DFT results

formula & space group & case & method & result & expt. \\
\hline
Zr9C4O2 & C2/m & (10-2) surface & DFT (r2SCAN) & work function 3.13 eV & - \\
ThNCl & P4/nmm & - & hybrid DFT (HSE06) & computed least direct gap 3.92 eV; computed band gap with spin-orbit coupling 3.54 eV & band gap 3.79 eV (UV-vis diffuse reflectance) \\
YRuSn2 & Cmcm & - & DFT (r2SCAN) & volume 21.7 Å³ per atom & - \\
Cd(C$_{4}$H$_{4}$N$_{2}$)(SCN)$_{2}$ & P2$_{1}$/m & - & r2SCAN+D4 & volume 13.8 Å³ per atom & volume 14.26 Å³/atom (293 K, diffraction) \\
Cu$_{2}$ZnSiTe$_{2}$Se$_{2}$ & C2 & Sb on the Se site & the study of a defect (r2SCAN, against HSE06's band edges) & defect's formation energy in mid-gap, under the growth that favours it 1.15 eV & - \\
Pd2Al5 & C2/c & - & DFT (r2SCAN) & net magnetic moment 0.00 μB per atom & - \\
Sb$_{3}$Te$_{2}$ & R$\bar{3}$m & - & DFT (r2SCAN) & density 6.43 g/cm³; energy above competing phases 43 meV/atom; cohesive energy 2.48 eV/atom; states at Fermi level 0.50 per eV per atom & - \\
wallisite (CuPbTlAs2S5) & - & neutral vacancy on the S sublattice, S-rich & DFT (r2SCAN) & formation energy 1.24 eV & - \\
LaFe(BO$_{3}$)$_{2}$ & R$\bar{3}$ & - & r2SCAN+U & largest atomic moment 4.08 μB; magnetisation 0.00 T; lead of parallel spins over the best other order -7 meV per magnetic atom & - \\
BiIr2O6 & P-31m & point defect V_O×, O-rich & DFT (r2SCAN) & formation energy 2.98 eV & - \\
Pd5AlP & P4/mmm & (312) surface & DFT (r2SCAN) & surface energy 1.65 J/m² & - \\
TiAl3-type Pd3Tl & I4/mmm & - & DFT (r2SCAN) & bulk modulus 150 GPa & - \\